{"compound": "Rb3TaNb2O9", "space_group": "Cm", "method": "MACE-MPA-0+D3(BJ) (machine-learned potential)", "cell volume per atom [Å3/atom]": 14}
{"compound": "brownmillerite Sr2In2O5", "space_group": "Ima2", "method": "MACE-MPA-0+D3(BJ) (machine-learned potential)", "cell volume per atom [Å3/atom]": 16, "experiment": "volume 15.46 Å³/atom (diffraction)"}
{"compound": "Cu3Ni", "space_group": "I4/mmm", "system": "under uniaxial strain of -1% in the [100] direction", "method": "r²SCAN", "cell volume per atom [Å3/atom]": 11}
{"compound": "PbSnSeTe", "space_group": "R3m", "system": "under an applied pressure of 1 GPa", "method": "PBE", "cell volume per atom [Å3/atom]": 31}
{"compound": "Ba2ScTaO6", "space_group": "Amm2", "system": "+1% uniaxial strain along [010]", "method": "PBE", "cell volume per atom [Å3/atom]": 15}
{"compound": "Zr2S2TeSe", "space_group": "P3m1", "method": "PBE+D3(BJ)", "cell volume per atom [Å3/atom]": 24}
{"compound": "WSiAs", "space_group": "P4/nmm", "method": "PBEsol", "cell volume per atom [Å3/atom]": 15}
{"compound": "MoRe3S4Te4", "space_group": "R3m", "method": "PBEsol", "cell volume per atom [Å3/atom]": 21}